Calculated properties

SrLiP (space group P$\bar{6}$m2), (11$\bar{2}$0)-plane biaxial strain: -2.4% by CHGNet 0.3.0 (machine-learned potential) => mean atomic volume 22.2 A^3/atom
ordered ZnSnSe$_{0.5}$Te$_{1.5}$ (space group R3m) by DFT-PBEsol => formation energy from the elements -0.26 eV per atom
anti-CdI2-type Ta$_2$C by SCAN+rVV10 => mean atomic volume 13.6 A^3/atom; vs experimental value: volume 13.77 Å³/atom (293 K, diffraction)
CoFeSrP$_2$ (space group I$\bar{4}$m2) by DFT-HSE06 => calculated electronic band gap 0.00 eV
SrZn3Ag2 (space group P6/mmm) by DFT-PBEsol => (ρλ)_c 9.334 10⁻¹⁶ Ω m²
HfAuIn (space group F-43m) by DFT-PBEsol => electron band mass 0.30 m0
NiPt$_2$Ge (space group Fmmm) by DFT (LDA) (remark: doubtful: the average over energy may be far from the value at the Fermi level itself, and can even change the other way) => N(E) within ~0.2 eV of E$_F$ 0.375 states/eV per atom
NbSe$_2$Cl$_2$ (space group C2/m) by HISS => calculated electronic band gap 2.08 eV
ordered Ga$_{0.5}$Al$_{0.5}$BN$_2$ (space group Amm2), (001)-plane biaxial strain: +0.8% by OFR2 => calculated E$_g$ (direct) 3.208 eV
Rb2PdCuCl6 (space group Fm-3m) by DFT-PBEsol => calculated electronic band gap 0.00 eV
MoSi2-type AlAu$_2$, (001)-plane biaxial strain: -0.5% by DFT-r2SCAN => mean atomic volume 16.3 A^3/atom
ScSbF$_6$ (space group C2/m) by SevenNet-0 (machine-learned potential) (remark: without LO-TO splitting) => highest optical phonon frequency at Γ 529 cm^-1
InScOSe$_2$ (space group P4/nmm) by DFT-PBEsol (remark: without LO-TO splitting) => highest optical phonon frequency at Γ 564 cm^-1
Mg$_3$CaH$_4$As$_4$ (space group P2) by PBEsol+D3(BJ) => mean atomic volume 17.0 A^3/atom
TaW2S2Se4 (space group P3m1) by DFT-r2SCAN => N(E) within ~0.2 eV of E$_F$ 0.423 states/eV per atom
HgSnSrO$_2$Cl$_2$ (space group Cm) by DFT-r2SCAN => lattice parameter a 11.82 Å, b-axis length 3.842 Å, cell length c 7.874 Å, calculated density 5.609 g/cc, average nearest-neighbor distance 2.393 Å, ∠(a, c) of the conventional cell 122.4 degrees